Computed values

Crystal, Space group, System, Theory, Result, measured
PtICl, Pc, -, r²SCAN+rVV10, calculated band gap 1.06 eV, -
RbCoCl₃ (rubidium cobalt chloride), Pm3̄m, -, r2SCAN, formation energy -1.47 eV per atom, -
WO₃ (tungsten oxide), R3c, -, r²SCAN+rVV10, formation energy -2.32 eV per atom, "WO3 (P21/c): formation enthalpy = -842.9 kJ/mol, or -2.184 eV/atom"
Ba₂SbCl, Pnma, "gap: HSE06, wavelength: 589, thickness: 500", "an independent-particle absorption spectrum (r²SCAN+rVV10, shifted to HSE06's gap)", calculated height of the onset of absorption above the band gap 0.01 eV; spread of the onset of absorption between polarisations 0.79 eV; absorption coefficient at 589 nm 5.06 per μm; limiting solar efficiency of a film 500 nm thick 32.4 %; refractive index at 589 nm 3.04; birefringence at 589 nm 0.599, -